Computed values

[r²SCAN] Ti6Ru5Ir (Immm), (001) face, 19.4 Å thick film: work function = 4.5 eV
[PBEsol] L10 CoNi, neutral interstitial oxygen, calculated in a cell of 32 atoms: largest shift of a host atom = 0.145 Å
[PBEsol] anti-CdI2-type Ti2O (P-3m1), Bi substituting for Ti, 1 in 18: density of states within about 0.4 eV of the Fermi level = 0.514 states/eV per atom
[PBEsol] SrScPt2Zn (I-4m2), (100) face, 4.2 Å thick film: surface energy = 1.1 J/m2
[HSE06] LaRu2SiAs (I4mm), (100) face, 6.3 Å thick film: theoretical band gap = 0.0 eV
[PBEsol] MnGa2O4 (I-4), gallium-site lead (site 2 of 2), on 1 of 10 sublattice sites: net spin moment of the cell = 24 μB, largest spin moment on one atom = 4.037 μB
[HSE06] Cu3AsS4 (Pmn2_1), arsenic-site palladium, on 1 of 4 sublattice sites: theoretical widest gap near the Fermi level = 0.250 eV, theoretical gap between filled and empty levels = 0.000 eV [measured: undoped Cu3AsS4 (Pmn21): band gap = 1.24 eV]
[PET-OMat-S (machine-learned potential)] Ti6GaC (R-3), (11-20) surface, 7.7 Å film: surface energy = 1.8 J/m2
[PBEsol] Fe2Co3Pt3 (Pmmm), Cu substituting for Fe, 1 in 8: substitution energy = 0.6 eV
[GAM] chalcopyrite AgAlSe2 (I-42d): theoretical widest gap near the Fermi level = 1.526 eV, theoretical gap between filled and empty levels = 1.526 eV [measured: band gap = 2.5 eV]
[HSE06] RuIrO4 (Cmmm), neutral iridium monovacancy, 24-atom simulation cell, with respect to the elemental phases (remark: doubtful: it includes the strain energy of another functional's geometry): formation energy = 4.5 eV
[r²SCAN] Rb2AsOF5 (I4mm): electron effective mass = 0.79 m_e